1. YbPb in P4/mmm, tetragonal: r2SCAN electron phonon coupling lambda 0.26, three lowest branches share of lambda 67 %, superconducting temperature 0.00 K, superconducting temperature anisotropic 0.00 K, Sommerfeld coefficient with phonon enhancement 3.9 mJ/(K² mol of formula units), states of both spins at Fermi level 0.65 per eV per atom
2. RhIrPt₂ in R3m, rhombohedral: r2SCAN field gradient Vzz (Ir) 4.35 ×10²¹ V/m², field gradient's asymmetry (Ir) 0.00, quadrupole coupling size (Ir) 85.9 MHz, highest NQR line (Ir) 43.0 MHz
3. CeHf₃O₈ in P1̄, triclinic, oxygen self-interstitial, optimal growth conditions for forming the defect: r2SCAN with HSE06 band edges formation energy with Fermi level at valence band top (charge +2) 0.82 eV, formation energy with Fermi level at valence band top (charge +1) 1.51 eV
4. Fe₂Pd₆Au in C2/m, monoclinic: r2SCAN + spin-orbit coupling orbital moments (spins along b, Fe) 0.065 μB, orbital moments (spins along [1 0 −0.61], Fe) 0.063 μB, orbital moments (spins along [1 0 −0.61], Au) 0.029 μB
5. Zn₄BeS₅ in I4̄m2, tetragonal, electron transport: r2SCAN + spin-orbit coupling highest power factor over relaxation time (with a coefficient of at least 100 microvolt per K, 900 K) 17 ×10¹⁰ W/(m K² s)
6. Bi₂Te₂Se/WSe₂ heterobilayer: r2SCAN+rVV10 with HSE06 band edges electron barrier from the lower sheet into the upper -1.539 eV
7. Mg₃ZnO₄ in Cmmm, orthorhombic, hydrogen interstitial, optimal growth conditions for forming the defect: r2SCAN with HSE06 band edges formation energy with Fermi level in mid gap 1.74 eV
8. La₆RuAu₂ in P2₁/c, monoclinic: r2SCAN quadrupole coupling size (Au) 165 MHz, highest NQR line (Au) 95.0 MHz
9. Ca2CoC in I-42d: r2SCAN + spin-orbit coupling magnetic anisotropy constant 0.058 MJ/m³, magnetic anisotropy energy 0.032 meV per magnetic atom
10. Ba8RhPd2Pt in Cmmm: r2SCAN field gradient Vzz (Pt) -9.10 ×10²¹ V/m², field gradient's asymmetry (Pt) 0.50
11. monoclinic Cu₂GeS₃, geometry optimized with r2SCAN: G0W0 from r2SCAN, plus r2SCAN's shift by spin-orbit coupling theoretical least direct gap 1.02 eV; vs measured: band gap = 1.65 eV (powder, 295 K, quantum-efficiency edge)
12. ScRhSi₂ in Pnma, orthorhombic, p-type transport: HSE06 + spin-orbit coupling Seebeck coefficient at 900 K (doping 1e+18 per cm³) 7 μV/K, Seebeck coefficient at 900 K (doping 1e+19 per cm³) 7 μV/K
13. NaAcOsO₆ in P312, trigonal, osmium-189 Mössbauer spectra: r2SCAN quadrupole coupling (Os) -0.53 mm/s, field gradient Vzz (Os) -0.75 ×10²¹ V/m², field gradient's asymmetry (Os) 0.00
14. PdAuGa₂ in C2/m, monoclinic, gold-197 Mössbauer spectra: r2SCAN quadrupole splitting (Au) -3.66 mm/s, field gradient Vzz (Au) -31.9 ×10²¹ V/m², field gradient's asymmetry (Au) 0.72
15. K₄Os₂OCl₁₀ in I4/mmm, tetragonal: r2SCAN shifted to the HSE06 gap + spin-orbit coupling direct absorption at 589 nm 24 per μm
16. RbLi₂Ga₂(BO₃)₃ in P2/c, monoclinic, absolute temperature 600 K: r2SCAN median speed (heat carriers along the best direction) 1.7 km/s, median lifetime (heat carriers along the best direction) 2.3 ps